trigonal As6GaIn5 (P3m1) by PET-MAD-S 1.6 (machine-learned potential) => formation energy -0.37 eV atom⁻¹
orthorhombic Al5Ir (Pmmm), biaxial ε∥ = +1.6%, (010) plane by r2SCAN => lattice parameter a 2.907 angstrom, b 3.737 angstrom, cell length c 8.373 angstrom, theoretical density 5.973 g/cm^3, average nearest-neighbour interatomic distance 2.685 angstrom, minimum distance from Ir to its nearest neighbors 2.698 angstrom
hexagonal C2InSeTi4 (P-6m2) by LDA => mean density of states in a window of roughly ±0.2 eV centred on EF 0.267 states/eV per atom
trigonal zinc silicon nitride (P3m1), 3 GPa by HSE06 => calculated energy band gap 2.16 eV
half-Heusler AuScSn by r2SCAN => mean atomic volume 22.6 Å³/atom [measured: volume 22.04 Å³/atom (diffraction)]
orthorhombic Ag4Au3 (Immm), +2.4% [010] uniaxial strain by PBEsol (remark: without LO-TO splitting) => top zone-centre optical mode 158 cm⁻¹
monoclinic KO2RbTl2 (Cm) by PBEsol+D3 => mean atomic volume 23.7 Å³/atom
tetragonal yttrium nickel borocarbide (I4/mmm), biaxial ε∥ = -1.2%, (100) plane by PBEsol => λ 0.484, electronic mean free path ℓ at room temperature 4.918 nm
LaNi2Al3 (P6/mmm) by rMS-RPBEl => mean atomic volume 17.0 Å³/atom [measured: LaNi2Al3 (Cmcm): volume 17.06 Å³/atom (diffraction)]
vacancy-ordered double perovskite cesium platinum iodide by PBEsol => mean atomic volume 39.9 Å³/atom [measured: volume 38.59 Å³/atom (diffraction)]
orthorhombic AsGa3S2 (Immm) by HSE06 => formation energy -0.34 eV atom⁻¹
delafossite CoO2Pd (R-3m), biaxial ε∥ = +2.4%, (0001) plane by HSE06 => wavenumber of the lowest-lying optical phonon at the Brillouin zone centre (negative if imaginary) 171.0 cm⁻¹
tetragonal GaMnV (I4mm), +1.5% [001] uniaxial strain by PET-OMat-S (machine-learned potential) => wavenumber of the lowest-lying optical phonon at the Brillouin zone centre (negative if imaginary) 180.5 cm⁻¹
tetragonal BGa3Sb4 (P-4m2) by HSE06 => calculated direct gap Eg,dir 0.451 eV
tetragonal Sn2YZn (P4/nmm), biaxial ε∥ = +0.5%, (001) plane by MACE-MPA-0 (machine-learned potential) => strain-induced change in total energy 0.415 meV/atom, half-trace of the in-plane stress tensor (compression negative) 0.561 GPa
tetragonal KO2RbZn (I4mm) by HSE06 => calculated energy band gap 3.40 eV
LiNbO3-type zinc metastannate (R3c), +4.5% [1-100] uniaxial strain by r2SCAN => lattice parameter a 5.428 angstrom, cell length c 13.85 angstrom, theoretical density 6.753 g/cm^3, average nearest-neighbour interatomic distance 2.007 angstrom, minimum distance from Sn to its nearest neighbors 2.026 angstrom, largest Sn–ligand distance in the first coordination shell 2.145 angstrom [measured: unstrained ZnSnO3 (R3c): a = 5.262, c = 14.003 Å (powder)]
Cr3Si (Fm-3m) by MACE-MPA-0 (machine-learned potential) => mean atomic volume 11.4 Å³/atom [measured: Cr3Si (Pm-3n): volume 11.81 Å³/atom (diffraction)]
CaMgSe2 (R3m) by r2SCAN => directional harmonic mean hole mass ⟨1/mh*⟩⁻¹ 0.442 m_e
hexagonal AsLaPt (P-6m2) by PBEsol => formation energy -1.30 eV atom⁻¹
monoclinic Mg2NbO3 (C2/m) by PBEsol => bulk modulus B0 201 GPa
tetragonal SiS2 (I-42d), +2.25% uniaxial strain along [110] by PET-OMat-S (machine-learned potential) => strain-induced change in total energy 0.948 meV/atom, tension-positive uniaxial stress 0.569 GPa
cubic AgAuScY (F-43m) by r2SCAN => theoretical density 8.461 g/cm^3, average nearest-neighbour interatomic distance 3.035 angstrom, lattice parameter a 7.009 angstrom, average distance from the Sc site to its 8 nearest neighbors 3.035 angstrom
Zr3S4Te2 (P-3m1), -0.5% biaxial strain in the (0001) plane by r2SCAN-L => mean density of states in a window of roughly ±0.2 eV centred on EF 0.231 states/eV per atom
cubic CaF6NaRb2 (Fm-3m), 12 GPa by SCAN+rVV10 => mean atomic volume 14.0 Å³/atom
monoclinic CdCu2SSe3Si (Cm), +0.8% [100] uniaxial strain by PBE0 => mean atomic volume 21.9 Å³/atom
Ga4N2PAs (I-42m) by PBEsol (remark: without LO-TO splitting) => top zone-centre optical mode 500 cm⁻¹
cubic IrMgTi2 (Fm-3m), lattice parameters set to MgSc2Ir values by r2SCAN+SOC => mean density of states in a window of roughly ±0.2 eV centred on EF 1.196 states/eV per atom, average band velocity magnitude at EF 1.799 10⁵ m/s
monoclinic magnesium metastannate (P21/m), -0.8% [010] uniaxial strain by BEEF-vdW => strain-induced change in total energy 0.585 meV/atom, tension-positive uniaxial stress -1.562 GPa
rhombohedral Au2PdSn4 (R-3m) by r2SCAN => wavenumber of the lowest-lying optical phonon at the Brillouin zone centre (negative if imaginary) 19.75 cm⁻¹
Mg2PtZn (Fm-3m) by r2SCAN => mean atomic volume 16.1 Å³/atom
orthorhombic CaSe3Sn2 (Immm), sheared by +0.75% between the [001] and [010] axes by r2SCAN (remark: doubtful: the cell may not be fully relaxed) => wavenumber of the lowest-lying optical phonon at the Brillouin zone centre (negative if imaginary) -35.69 cm⁻¹, ⟨ε∞⟩ 15.80